Calculated properties

AgInSn (C2/m) (-1% uniaxial strain along [001]) was studied in r2SCAN meta-GGA, where its lattice parameter along the a axis equals 7.901 Å, its b lattice parameter equals 4.559 Å, its cell length c equals 8.618 Å, its D<sub>calc</sub> equals 7.633 g/cm3, its ⟨d<sub>NN</sub>⟩ equals 2.834 Å and its d<sub>min</sub>(Ag–first shell) equals 2.804 Å.
Cd3HgZn4Se8 (R3m) was studied in r2SCAN meta-GGA, where its lattice parameter along the a axis equals 4.164 Å, its cell length c equals 82.52 Å, its D<sub>calc</sub> equals 5.753 g/cm3, its ⟨d<sub>NN</sub>⟩ equals 2.514 Å, its d<sub>min</sub>(Cd–first shell) equals 2.616 Å and its first-shell Cd bond distance (max.) equals 2.651 Å.
Within r2SCAN meta-GGA, GeMoSi<sub>3</sub>W (P4mm) (+2.25% biaxial strain in the (001) plane) is found to have a lattice parameter along the a axis of 3.309 Å, a cell length c of 7.855 Å, a D<sub>calc</sub> of 8.433 g/cm3, a ⟨d<sub>NN</sub>⟩ of 2.575 Å, a d<sub>min</sub>(Ge–first shell) of 2.594 Å and a first-shell Ge bond distance (max.) of 2.732 Å.
GeHgSe<sub>4</sub>Sr (Ama2) was studied in r2SCAN meta-GGA, where its lattice parameter along the a axis equals 10.95 Å, its b lattice parameter equals 10.86 Å, its cell length c equals 6.722 Å, its D<sub>calc</sub> equals 5.623 g/cm3, its ⟨d<sub>NN</sub>⟩ equals 2.512 Å and its d<sub>min</sub>(Sr–first shell) equals 3.193 Å. As measured, it has a = 10.838, b = 10.746, c = 6.638 Å (293 K, diffraction, on the paper's own axes) and a density of 5.814 g/cm³ (orthorhombic, 153 K, calculated from the unit cell).
C6H2Br2N2O (P212121) was studied in r2SCAN+D3(BJ), where its lattice parameter along the a axis equals 4.075 Å, its b lattice parameter equals 6.593 Å, its cell length c equals 27.15 Å, its D<sub>calc</sub> equals 2.531 g/cm3 and its ⟨d<sub>NN</sub>⟩ equals 1.342 Å. Measurements on C6H2Br2N2O (P212121) find a = 4.098, b = 6.553, c = 26.857 Å (200 K, diffraction, on the paper's own axes).
SnBiSe3 (R-3) (+1.6% biaxial strain in the (0001) plane) was studied in HSE06+D3, where its lattice parameter along the a axis equals 7.136 Å, its cell length c equals 20.68 Å, its D<sub>calc</sub> equals 6.167 g/cm3, its ⟨d<sub>NN</sub>⟩ equals 2.641 Å, its d<sub>min</sub>(Bi–first shell) equals 2.967 Å and its first-shell Bi bond distance (max.) equals 3.018 Å.
Within r2SCAN meta-GGA, TaPd7 (I4/mmm) (-1.5% biaxial strain in the (110) plane) is found to have a lattice parameter along the a axis of 3.955 Å, a cell length c of 15.26 Å, a D<sub>calc</sub> of 12.88 g/cm3, a ⟨d<sub>NN</sub>⟩ of 2.721 Å, a d<sub>min</sub>(Pd–first shell) of 2.709 Å and a first-shell Pd bond distance (max.) of 2.838 Å.
Within r2SCAN meta-GGA, TiZrO4 (C2/m) (-1.5% uniaxial strain along [001]) is found to have a lattice parameter along the a axis of 12.72 Å, a b lattice parameter of 3.876 Å, a cell length c of 6.713 Å, a D<sub>calc</sub> of 4.229 g/cm3, a ⟨d<sub>NN</sub>⟩ of 1.913 Å and a d<sub>min</sub>(Ti–first shell) of 1.821 Å. When unstrained TiZrO4 (orthorhombic, Pbcn) is measured, the density is 5.15 g/cm³ (theoretical density from unit cell).
In2Ge2O7 (Fd-3m) (-1.5% biaxial strain in the (111) plane) was studied in HSE06 hybrid DFT, where its lattice parameter along the a axis equals 9.686 Å, its D<sub>calc</sub> equals 7.122 g/cm3, its ⟨d<sub>NN</sub>⟩ equals 1.928 Å, its d<sub>min</sub>(Ge–first shell) equals 1.851 Å, its first-shell Ge bond distance (max.) equals 1.913 Å and its lattice strain Δd/d<sub>0</sub> of the (111) planes equals 1.786 %.
Hf3Ru4Ge4 (Immm) was studied in r2SCAN meta-GGA, where its lattice parameter along the a axis equals 3.876 Å, its b lattice parameter equals 6.973 Å, its cell length c equals 13.22 Å, its D<sub>calc</sub> equals 11.44 g/cm3 and its ⟨d<sub>NN</sub>⟩ equals 2.534 Å.
Ge5Si7C4 (Pm) was studied in r2SCAN meta-GGA, where its lattice parameter along the a axis equals 7.098 Å, its b lattice parameter equals 3.514 Å, its cell length c equals 10.59 Å, its D<sub>calc</sub> equals 4.051 g/cm3, its ⟨d<sub>NN</sub>⟩ equals 2.076 Å and its β (conventional cell) equals 109.5 deg.
In2BiO5 (C2/c) was studied in r2SCAN meta-GGA, where its lattice parameter along the a axis equals 10.99 Å, its b lattice parameter equals 5.720 Å, its cell length c equals 7.724 Å, its D<sub>calc</sub> equals 7.583 g/cm3, its ⟨d<sub>NN</sub>⟩ equals 2.144 Å and its β (conventional cell) equals 110.7 deg.
Within r2SCAN meta-GGA, stannite Cu<sub>2</sub>HgSe<sub>4</sub>Sn (I-42m) is found to have a lattice parameter along the a axis of 5.868 Å, a cell length c of 11.48 Å, a D<sub>calc</sub> of 6.402 g/cm3, a ⟨d<sub>NN</sub>⟩ of 2.474 Å, a d<sub>min</sub>(Cu–first shell) of 2.419 Å and a first-shell Cu bond distance (max.) of 2.419 Å. As measured, it has a = 5.825 Å (tetragonal) and a density of 6.514 g/cm³ (tetragonal, calculated from X-ray lattice parameters).
Within HSE06+D3, CS<sub>2</sub> (P4<sub>2</sub>/mnm) is found to have a lattice parameter along the a axis of 5.450 Å, a cell length c of 6.266 Å, a D<sub>calc</sub> of 1.359 g/cm3, a ⟨d<sub>NN</sub>⟩ of 1.542 Å, a d<sub>min</sub>(C–first shell) of 1.542 Å and a first-shell C bond distance (max.) of 1.542 Å. When CS2 (phase not stated) is measured, the density is 1.5539 g/cm³ (157.5 K).
Al<sub>3</sub>CoPt<sub>2</sub> (P4/mmm) was studied in r2SCAN meta-GGA, where its lattice parameter along the a axis equals 2.822 Å, its cell length c equals 10.03 Å, its D<sub>calc</sub> equals 11.01 g/cm3 and its ⟨d<sub>NN</sub>⟩ equals 2.566 Å.
Within r2SCAN meta-GGA, C<sub>4</sub>Cr<sub>4</sub>Mo<sub>2</sub>NbZr (I4mm) (at 5 GPa) is found to have a lattice parameter along the a axis of 4.387 Å, a cell length c of 14.09 Å, a D<sub>calc</sub> of 7.740 g/cm3, a ⟨d<sub>NN</sub>⟩ of 2.001 Å, a d<sub>min</sub>(Zr–first shell) of 2.194 Å and a first-shell Zr bond distance (max.) of 2.222 Å.